DFT results

r²SCAN gives orthorhombic platinum silicide (Pnma) a modulus of rigidity (G) of 76 GPa and an E of 202 GPa.
r²SCAN gives B3Mn2 (Cmcm) a modulus of rigidity (G) of 161 GPa and an E of 368 GPa.
r2SCAN+rVV10 gives AsBeNa (P63/mmc) a modulus of rigidity (G) of 39 GPa and an E of 92 GPa.
r²SCAN predicts that AgAu (R-3m) has a modulus of rigidity (G) of 27 GPa and an E of 75 GPa.
r²SCAN predicts that rock-salt hafnium carbide (Fm-3m) has a modulus of rigidity (G) of 195.1 GPa and an E of 463 GPa. When it is measured, the shear modulus is 179 GPa (ceramic, 298 K, self-bonded sintered compact) and the Young's modulus is 424 GPa (rock salt).
r²SCAN gives GaHfPt (P-62c) a modulus of rigidity (G) of 88 GPa and an E of 226 GPa.
r²SCAN gives C3Cr2V2 (Cmcm) a modulus of rigidity (G) of 145 GPa and an E of 364 GPa.
r2SCAN+rVV10 gives cubic potassium antimonide a modulus of rigidity (G) of 9 GPa and an E of 22 GPa.
r²SCAN gives GaN3Ti4 (P63/mmc) a modulus of rigidity (G) of 158 GPa and an E of 382 GPa.
r²SCAN predicts that As4Sr3 (Fdd2) has a modulus of rigidity (G) of 25 GPa and an E of 62 GPa.
r²SCAN gives AlCFe3 (R-3m) a modulus of rigidity (G) of 83 GPa and an E of 212 GPa.
r²SCAN predicts that CoLaSb2 (P4/nmm) has a modulus of rigidity (G) of 37 GPa and an E of 94 GPa.
r²SCAN predicts that A15 GeMo3 has a modulus of rigidity (G) of 128 GPa and an E of 329 GPa.
r2SCAN+U gives Cr2LiMo3O12 (P-1) a modulus of rigidity (G) of 34 GPa and an E of 89 GPa.
r2SCAN+rVV10 predicts that Ga2VSe4 (P-3m1) has a modulus of rigidity (G) of 21 GPa and an E of 54 GPa.
r²SCAN predicts that As3Rb2 (Fmmm) has a modulus of rigidity (G) of 7 GPa and an E of 19 GPa.
r2SCAN+D4 predicts that C15H14ON2 (P-1) has a modulus of rigidity (G) of 5 GPa and an E of 13 GPa.
r2SCAN+U gives Gd3MoO7 (P212121) a modulus of rigidity (G) of 69 GPa and an E of 175 GPa.
r²SCAN gives Li6N4Os (P42/nmc) a modulus of rigidity (G) of 66 GPa and an E of 159 GPa.
r²SCAN gives AlGeNi6 (Fm-3m) a modulus of rigidity (G) of 101 GPa and an E of 261 GPa.
r²SCAN predicts that bixbyite-type promethium oxide has a modulus of rigidity (G) of 55 GPa and an E of 146 GPa.
r2SCAN+rVV10 gives orthorhombic distrontium silicide a modulus of rigidity (G) of 19 GPa and an E of 48 GPa.
r²SCAN gives AlCNb2 MAX phase (P63/mmc) a modulus of rigidity (G) of 120 GPa and an E of 296 GPa. In the lab, it shows a shear modulus of 117 GPa (polycrystal, ultrasonic speeds of sound) and a Young's modulus of 286 GPa.
r²SCAN predicts that GaSnSr (P63/mmc) has a modulus of rigidity (G) of 30 GPa and an E of 74 GPa.